Simulation summary

With HSE06, we obtain for KBrF6 (R-3m, #166) a lattice constant a of 7.727 Å and a length of lattice vector c of 7.491 Å.
Calculations on strontium platinum copper arsenide (SrPtCuAs2) (P4/nmm, #129) with r²SCAN yield a lattice constant a of 4.396 Å, a length of lattice vector c of 10.10 Å, a crystallographic density Dx of 8.438 g/cc, an average nearest-neighbor distance of 2.688 Å and a minimum nearest-neighbour distance of 2.519 Å.
Calculations on Zr2TaRh intermetallic (P4/mmm, #123) with r²SCAN yield a lattice constant a of 3.294 Å and a length of lattice vector c of 6.983 Å.
With r²SCAN, we obtain for a Cr-for-Cu substitution in chalcopyrite GaCuTe2 (I-42d, #122) (1 of 10 replaced) a lattice constant a of 6.057 Å, a length of lattice vector c of 12.05 Å, an average distance from the dopant site to its 4 nearest neighbors of 2.708 Å and a change in average atomic volume of 1.154 %.
Calculations on a Cu-for-Mg substitution (next to 12 Co, 3 Mg and 1 Nb) in Mg3NbCo8 intermetallic (P3m1, #156) (1 of 9 replaced) with r²SCAN yield a lattice constant a of 4.788 Å, a length of lattice vector c of 7.801 Å, an average distance from the dopant site to its 16 nearest neighbors of 2.805 Å and a change in average atomic volume of -1.084 %.
With r²SCAN, we obtain for an In-for-Sb substitution in calcium antimonide (Ca5Sb3) (P63/mcm, #193) (1 of 12 replaced) a lattice constant a of 9.095 Å, a length of lattice vector c of 6.965 Å, an average distance from the dopant site to its 11 nearest neighbors of 3.453 Å and a change in average atomic volume of 0.784 %.
With r²SCAN, we obtain for HgSbP (P3m1, #156) a lattice constant a of 3.863 Å and a length of lattice vector c of 5.842 Å.
Calculations on a Si-for-Sb substitution in Ni4La2SbAs3 (P-4m2, #115) (1 of 4 replaced) with r²SCAN yield a lattice constant a of 4.266 Å, a length of lattice vector c of 9.638 Å, an average distance from the dopant site to its 4 nearest neighbors of 2.325 Å and a change in average atomic volume of -1.617 %.
Calculations on Zr3Mn2Zn intermetallic (P4/mmm, #123) with PBEsol yield a lattice constant a of 3.182 Å, a length of lattice vector c of 9.708 Å, a crystallographic density Dx of 7.586 g/cc, an average nearest-neighbor distance of 2.729 Å and a minimum nearest-neighbour distance of 2.685 Å.
Calculations on Cd3Mg3Se4Te2 (P1, #1) with r²SCAN yield a lattice constant a of 4.385 Å, a lattice constant b of 7.127 Å and a length of lattice vector c of 11.62 Å.
Calculations on Al substituting for B (site 6 of 6) in B6As5Sb (Pm) (1 in 24) with r²SCAN yield a lattice constant a of 6.013 Å, a lattice constant b of 3.467 Å, a length of lattice vector c of 8.494 Å, an average distance from the dopant site to its 4 nearest neighbors of 2.330 Å and a change in average atomic volume of 2.485 %.
With r2SCAN+D3(BJ), we obtain for zirconium tantalum telluride (Zr3TaTe8) (R-3m, #166) a lattice constant a of 7.787 Å and a length of lattice vector c of 21.00 Å.
With PBEsol, we obtain for HoCr6Ge6 (P6/mmm) a lattice constant a of 5.031 Å and a length of lattice vector c of 8.221 Å. Measurements on it find a = 5.149, c = 8.262 Å (neutron diffraction).
With r²SCAN, we obtain for a Li-for-Zn substitution in calcium zinc silicide (CaZnSi) (P63/mmc, #194) (1 of 8 replaced) a lattice constant a of 4.207 Å, a length of lattice vector c of 8.274 Å, an average distance from the dopant site to its 3 nearest neighbors of 2.449 Å and a change in average atomic volume of 0.423 %.
With PBEsol, we obtain for vanadium cobalt germanide (VCo6Ge6) (P6/mmm, #191) a lattice constant a of 4.932 Å, a length of lattice vector c of 7.612 Å, a crystallographic density Dx of 8.700 g/cc, an average nearest-neighbor distance of 2.403 Å and a minimum nearest-neighbour distance of 2.368 Å.
Calculations on AgCu2 intermetallic (P-3m1, #164) with r²SCAN yield a lattice constant a of 2.712 Å, a length of lattice vector c of 6.414 Å, a crystallographic density Dx of 9.552 g/cc, an average nearest-neighbor distance of 2.566 Å and a minimum nearest-neighbour distance of 2.493 Å.
With r²SCAN, we obtain for calcium platinum germanide (CaPt4Ge2) (P42/mnm, #136) a lattice constant a of 7.842 Å and a length of lattice vector c of 3.928 Å.
Calculations on galena (PbS) (Fm-3m, #225) with HSE06 yield a lattice constant a of 5.969 Å, a crystallographic density Dx of 7.473 g/cc, an average nearest-neighbor distance of 2.984 Å and an average bond length from Pb to its 6 closest atoms of 2.984 Å. As measured, it has a = 5.92 Å (galena) and a density of 7.6 g/cm³ (rock salt, 300 K).
With PBEsol, we obtain for UCoGa intermetallic (P-62m, #189) a lattice constant a of 6.432 Å and a length of lattice vector c of 3.952 Å. In experiments on it, a = 6.692 Å (Fe2P type, 298 K).
With r²SCAN, we obtain for an Ag-for-Cd substitution (next to 4 S) in Zn2CdS2Se (Cm, #8) (1 of 6 replaced) a lattice constant a of 6.861 Å, a lattice constant b of 3.961 Å, a length of lattice vector c of 19.87 Å, an average distance from the dopant site to its 4 nearest neighbors of 2.487 Å and a change in average atomic volume of -0.661 %.
Calculations on La2Te3MoO12 (Pnma, #62) with HSE06 yield a lattice constant a of 7.412 Å, a lattice constant b of 11.70 Å and a length of lattice vector c of 13.67 Å. Experiment gives it a = 7.315, b = 11.711, c = 13.602 Å (293 K, diffraction, on the paper's own axes).
With PBEsol, we obtain for Sc3PdCu2Zn3 intermetallic (P-62m, #189) (remark: doubtful: the k-mesh, or the interpolation on it, may be too coarse) a lattice constant a of 7.061 Å and a length of lattice vector c of 3.347 Å.
Calculations on platinum gallium sulfide (PtGaS) (P21, #4) with r²SCAN yield a lattice constant a of 6.079 Å, a lattice constant b of 6.078 Å, a length of lattice vector c of 6.180 Å, a crystallographic density Dx of 9.496 g/cc, an average nearest-neighbor distance of 2.383 Å and an angle β between the conventional lattice vectors a and c of 114.6 °.
With PBEsol, we obtain for an O-for-Cl substitution (3-fold site) in sodium manganese chloride (Na2Mn3Cl8) (R-3m, #166) (1 of 16 replaced) a lattice constant a of 7.153 Å, a length of lattice vector c of 19.88 Å, an average distance from the dopant site to its 3 nearest neighbors of 1.967 Å and a change in average atomic volume of -3.197 %.